First-principles data

formula, symmetry, case, measured, method, remark, result
CeRh2Ge2, I4/mmm, -, ordered moment = 2.15 μB (for Ce), HISS, doubtful, spin polarisation near the Fermi level -2.55 %; largest spin moment on one atom 0.979 μB
Ti2Sn, P63/mmc, "Be substituting for Sn, 1 in 12", -, DFT (r2SCAN), -, lattice constant a 4.697 Å; lattice constant c 5.611 Å; mean distance from the doped site to its 11 nearest neighbours 2.817 Å; change in volume per atom -1.543 %
Zn2AgF5, No. 63, -, -, DFT (r2SCAN), -, volume 12.9 Å³ per atom
Rh3GeBi2, Cm, -, -, DFT (PBEsol), -, density of states within about 0.4 eV of the Fermi level 0.532 states/eV per atom
Tl2PtCl5Br(100) surface, No. 107, 6.9 Å film, -, DFT (PBEsol), -, electron affinity 5.19 eV
Hf3S4SeTe, No. 8, "two-dimensional crystal, 1 layer", -, HSE12s, -, electron affinity 4.84 eV
VAlO3(100) surface, No. 11, 9.8 Å film, -, PBEsol+U, not the ground state, electron affinity 3.99 eV
PdIn4(001) surface, No. 125, 11.6 Å film, -, EV93, -, density of states within about 0.2 eV of the Fermi level 0.387 states/eV per atom
LaVN2(10-10) surface, No. 152, 6.4 Å film, -, hybrid DFT (HSE06), -, computed band gap 0.00 eV
YNi4GaAl2(10-10) surface, No. 166, 3.5 Å film, -, HSEsol, doubtful: it includes the strain energy of another functional's geometry, surface energy 1.94 J/m²
In2Ga3As4Sb, No. 119, "neutral As on the In site (As_{In}), 30-atom cell, from the pure elements", -, PET-OMAD-S (machine-learned potential), -, formation energy 1.21 eV
MgCd2S3, No. 164, -, -, hybrid DFT (HSE06), -, lattice constant a 3.798 Å; lattice constant c 9.320 Å; density 4.925 g/cm³; mean distance to the nearest neighbour 2.671 Å; shortest distance between two atoms 2.629 Å
In2Ga3As3Sb2(100) surface, No. 44, 4.2 Å film, -, PET-OMat-S+D3(BJ) (machine-learned potential), -, surface energy 0.54 J/m²
CaScSe2(110) surface, No. 123, 8.4 Å film, -, DFT (PBEsol), -, surface energy 0.43 J/m²
Y3Cu2In3, No. 189, -, -, HSE03, -, density of states within about 0.2 eV of the Fermi level 0.511 states/eV per atom
NiAuTe4, No. 10, -, -, hybrid DFT (HSE06), -, density of states within about 0.4 eV of the Fermi level 0.422 states/eV per atom
SrLa2InN, No. 10, "In-site Ge (Ge_{In}), 1 in 6", -, r2SCAN+SOC, -, substitution energy -0.27 eV
nickel diselenite, No. 15, "neutral O vacancy (V_{O}) (site 2 of 3), 32-atom cell", -, DFT (PBEsol), doubtful: the cell isn't fully relaxed, net spin moment of the cell 0.000 μB; largest spin moment on one atom 1.542 μB
LaRuPd2Al4, No. 166, "neutral Al self-interstitial (Al_{i}), 32-atom cell, from the pure elements", -, DFT (r2SCAN), -, formation energy 0.62 eV
V3Rh5, Amm2, -, -, optB86b-vdW, doubtful: it includes the strain energy of another functional's geometry, formation energy -0.37 eV per atom
MgSn3, No. 139, "Sn-site Ga (Ga_{Sn}) (site 2 of 2), 1 in 24", -, DFT (PBEsol), -, lattice constant a 4.536 Å; lattice constant c 9.630 Å; mean distance from the doped site to its 12 nearest neighbours 3.219 Å; change in volume per atom -0.976 %
Heusler TaCo2Al, -, "Al-site Mn (Mn_{Al}), 1 in 8", -, DFT (PBEsol), -, substitution energy 1.41 eV
Mn5Si3, P63/mcm, "Sn substituting for Si, 1 in 12", -, DFT (PBEsol), "doubtful: the cells may be in different spin or electronic states, so their differences needn't come from the stated change", substitution energy 2.85 eV
MgIn2As2, -, "(10-10) film, about 10 Å thick (on the ordered crystal's own axes), with Ga for the outermost In", -, WC, -, work function 5.07 eV
Sr4GeSeI2, No. 10, "neutral Se vacancy (V_{Se}), 32-atom cell", -, B3LYP, -, computed widest gap near the Fermi level 1.228 eV; computed gap between filled and empty levels 1.228 eV
Zr4In2AlGa, P4/mmm, -, -, rSCAN, -, computed band gap 0.00 eV
MgZn7S8, P3m1, "neutral Mg-on-Zn antisite (site 1 of 3), 32-atom cell", -, mBJ, -, computed widest gap near the Fermi level 3.965 eV; computed gap between filled and empty levels 3.965 eV
Zr2GaC(11-20) surface, No. 160, 6.6 Å film, -, DFT (r2SCAN), -, work function 2.70 eV
SrCa2WN4, No. 31, "neutral W vacancy (V_{W}), 32-atom cell", -, DFT (r2SCAN), -, mean outward shift of the defect site's first shell of neighbours -0.383 Å; largest shift of a host atom 1.370 Å
wilkmanite (trinickel tetraselenide), -, -, volume = 16.79 Å³/atom (diffraction), DFT (PBEsol), -, volume 16.0 Å³ per atom
rhodium sesquisulfide(010) surface, No. 60, 6.0 Å film, -, MACE-MPA-0 (machine-learned potential), -, surface energy 0.81 J/m²
In4AlAs3Sb2(010) surface, No. 8, 4.4 Å film, -, r2SCAN+D4, -, computed smallest direct gap 1.704 eV